DFT results

rhombohedral In4TeSe2S [R3m, rhombohedral] by r2SCAN meta-GGA => electron effective mass 0.09 m_e
tetragonal Mn5Co4Pd [P4/mmm, tetragonal] by DFT (PBEsol) => formation energy 0.02 eV/atom
rhombohedral CdGa4As4S [R3m, rhombohedral] by DFT (PBEsol) => calculated smallest direct gap 0.372 eV
LiAgSn2 [P-3m1], at 1 GPa by CHGNet 0.3.0 (machine-learned potential) => volume 23.0 Å³/atom
tetragonal KTlF4 [I4/mcm, tetragonal] by MS2 => calculated band gap 2.71 eV
3R-MoSe2 [R3m], +0.75% biaxial strain in the (0001) plane by DFT-LDA => calculated smallest direct gap 1.517 eV [expt.: unstrained MoSe2 (P63/mmc): smallest direct gap 1.47 eV (single crystal, optical absorption)]
cubic ZrMnCoAl [F-43m, cubic] by DFT (PBE) => density of states at the Fermi level 1.322 states/eV per atom, mean Fermi velocity 1.374 10⁵ m/s, spin polarisation near the Fermi level -93.27 %, largest spin moment on one atom 0.942 μB
cubic ordered Sn0.5Si0.5O2 [F-43m, cubic], same cell size and shape as GeSiO4 by PBEsol+U => electron effective mass 0.59 m_e
KLaHf2O6 [P4/mmm] by r2SCAN+rVV10 => calculated smallest direct gap 4.242 eV
tetragonal Ge3Si2C [I-4m2, tetragonal] by DFT (PBE) => formation energy 0.42 eV/atom
rutile VO2 [P42/mnm], on the lattice of GeO2 by DFT (PBE) => magnetic moment 0.33 μB/atom
WSeTe, 2D sheet by DFT (PBE) (remark: doubtful) => ionization potential 4.59 eV
germanium monosulfide, 2D sheet, +1.5% in-plane biaxial strain by DFT (PBE) => electron affinity 3.30 eV
cubic silicon [Ia-3, cubic] by EDIP (force field) => volume 18.7 Å³/atom [expt.: volume 18.26 Å³/atom (diffraction)]
monoclinic HfNbO4 [P2_1/c, monoclinic] by SevenNet-0 (machine-learned potential) => formation energy -2.96 eV/atom
hexagonal Zn2Al2O5 [P6_3/mmc, hexagonal], -3% biaxial strain parallel to (10-10), zero out-of-plane strain by DFT (PBEsol) => calculated smallest direct gap 2.288 eV